First-principles data

Q: What does DFT-LDA give for Al2InN6Sc2Y (space group Cm) (strained +3% in shear between [001] and [010])?
A: The computed minimum direct energy gap is 1.429 eV.

Q: What does HISS give for CuSbAs2 (space group I-42d) (remark: doubtful)?
A: The computed minimum direct energy gap is 0.315 eV.

Q: What does HSEsol give for ordered Sc0.25Ga0.25Al0.5N (space group Cmmm)?
A: The computed minimum direct energy gap is 3.489 eV.

Task: estimate the DD-r2SCANH result for CdCl6CsSc (space group P312).
Answer: computed minimum direct energy gap 7.469 eV

Q: What does r2SCANh give for rhombohedral perovskite KNbO3 (+1% (0001) biaxial strain)?
A: The computed minimum direct energy gap is 4.556 eV.

Q: What does HISS+SOC give for BrLiO2Sr2 (space group R-3m)?
A: The computed minimum direct energy gap is 5.208 eV.

Task: estimate the rMS-RPBEl result for Mg2Cd2ZnTe5 (space group R3m).
Answer: computed minimum direct energy gap 1.350 eV

Task: estimate the TPSSh result for ordered Sr0.75Ca0.25Se2 (space group P2) (uniaxial strain ε = +0.8% along [001]).
Answer: computed minimum direct energy gap 1.361 eV

Task: estimate the HSE06 hybrid DFT result for ordered Sc0.5In0.25Al0.25N (space group R3m) (+2.25% (0001) biaxial strain).
Answer: computed minimum direct energy gap 2.944 eV

Task: estimate the HSE06+D3 result for Br2HLu (space group P63/mmc).
Answer: computed minimum direct energy gap 4.773 eV

Task: estimate the DD-r2SCANH result for RbTlPdF3Br (space group Pm) (+2% biaxial strain in the (001) plane, other dimensions held).
Answer: computed minimum direct energy gap 4.664 eV

Task: estimate the MS-B86bl result for Se6Ti2Zr (space group R-3) ((0001) in-plane biaxial strain of +4.5%, no out-of-plane cell relaxation).
Answer: computed minimum direct energy gap 0.426 eV

Task: estimate the r2SCAN meta-GGA result for ordered AgZnAl0.5Ga0.5S3 (space group P1).
Answer: computed minimum direct energy gap 1.591 eV

Task: estimate the r2SCAN meta-GGA result for CuGa3P2Se2 (space group P-4m2) (at the lattice parameters of CuAl3P2Se2).
Answer: computed minimum direct energy gap 0.835 eV

Q: What does HSE06 hybrid DFT give for calcite CCaO3 (space group R-3c)?
A: The computed minimum direct energy gap is 7.326 eV.

Task: estimate the HISS+SOC result for ordered GaP0.5As0.375Sb0.125 (space group P3m1).
Answer: computed minimum direct energy gap 0.480 eV and hole effective mass (harmonic mean over directions) 0.210 m_0

Task: estimate the HSE12s result for BaO3Sb (space group R-3) (at the lattice parameters of BaBiO3).
Answer: computed minimum direct energy gap 2.802 eV
Measurements on unstrained BaO3Sb (breathing-distorted cubic perovskite, Fm-3m) find a smallest direct gap of 2.54 eV (powder, 300 K, diffuse reflectance spectroscopy).

Task: estimate the HSE06 hybrid DFT result for ordered KTe0.5Se1.5 (space group Cc).
Answer: computed minimum direct energy gap 2.680 eV

Q: What does HISS give for AuLa2LiO2Te2 (space group P-4m2) (+1.5% (001) biaxial strain)?
A: The computed minimum direct energy gap is 2.509 eV, the E(ε) − E(0) is 3.793 meV per atom and the direction-averaged in-plane stress σip (positive for tension) is 1.835 GPa.

Task: estimate the MN12-SX result for KSe4TeTl (space group Cm) (+2.4% (001) biaxial strain).
Answer: computed minimum direct energy gap 1.696 eV

Task: estimate the HISS result for O3PtSr (space group Imma) (-1% (100) biaxial strain).
Answer: computed minimum direct energy gap 2.143 eV, E(ε) − E(0) 3.042 meV per atom and direction-averaged in-plane stress σip (positive for tension) -4.100 GPa

Q: What does r2SCAN meta-GGA give for C2HfSi (space group Pmc21) (-3.6% (001) biaxial strain)?
A: The computed minimum direct energy gap is 0.617 eV.

Q: What does vdW-DF-cx give for AsLi2Na (space group Fm-3m) (at the lattice parameters of NaLi2Sb)?
A: The computed minimum direct energy gap is 0.690 eV.

Q: What does HSE06 hybrid DFT give for anticotunnite Li2O (-2.4% (001) biaxial strain)?
A: The computed minimum direct energy gap is 7.825 eV.